Computed values

Task: estimate the DFT-r2SCAN result for Ga3Sb3Te4Se2 [P-1].
Answer: Voigt–Reuss–Hill shear modulus 28.25 GPa, Young's modulus (Voigt–Reuss–Hill average) 67.74 GPa, ν (Hill average) 0.199, speed of sound (longitudinal, polycrystalline) 3.497 km s⁻¹, transverse acoustic velocity v_T in polycrystalline form 2.144 km s⁻¹ and Debye temperature from elastic constants 232.1 K

Task: estimate the DFT-PBEsol result for Pt4VMnMo2 [Cmmm].
Answer: formation enthalpy -0.36 eV atom⁻¹

Q: What does OFR2 give for ordered In0.5Ga0.5Sb0.5As0.5 [P4/nmm] (remark: doubtful)?
A: The density of electronic states g(E) within roughly 0.4 eV on either side of the Fermi level is 0.375 states/eV per atom.

Task: estimate the DFT-HSE06 result for GeSn2 [P3m1].
Answer: atomic volume 31.1 Å3/atom

Q: What does PET-OMAD-S (machine-learned potential) give for Zr2N2S [P-3m1]?
A: The elastic constant C44 is 98.16 GPa, the ν (Hill average) is 0.277, the speed of sound (longitudinal, polycrystalline) is 6.979 km s⁻¹, the transverse acoustic velocity v_T in polycrystalline form is 3.874 km s⁻¹ and the Debye temperature from elastic constants is 530.5 K.

Task: estimate the DFT-HSE06 result for ZnPtHfMg [F-43m].
Answer: bulk modulus B 130 GPa

Task: estimate the r2SCAN+D3(BJ) result for PbCa2 [Fm-3m].
Answer: atomic volume 35.7 Å3/atom

Q: What does PET-MAD-S 1.6 (machine-learned potential) give for γ-Mg2GeO4?
A: The atomic volume is 10.0 Å3/atom.
In the lab, it shows a volume of 10.01 Å³/atom (diffraction).

Task: estimate the DFT-HSE06 result for NiWTi2 [Fm-3m] (uniaxial ε_[001] = +1.5%, ε_⊥ = 0).
Answer: calculated E_g 0.00 eV

Task: estimate the GFN1-xTB (tight binding) result for Al2GaBAs4 [P3m1].
Answer: min. optical phonon freq. at Γ (imag. as negative) 31.81 cm^-1

Q: What does DFT-PBEsol give for Al9CuTi2 [P-3m1]?
A: The elastic constant C33 is 203.3 GPa, the elastic constant C44 is 56.53 GPa, the ν (Hill average) is 0.239, the speed of sound (longitudinal, polycrystalline) is 7.394 km s⁻¹, the transverse acoustic velocity v_T in polycrystalline form is 4.330 km s⁻¹ and the Debye temperature from elastic constants is 575.9 K.

Q: What does HSE12s give for ordered Mg0.5Zn0.5S0.75Se0.25 [P3m1] (uniaxial strain ε = +1% along [11-20])?
A: The atomic volume is 22.2 Å3/atom.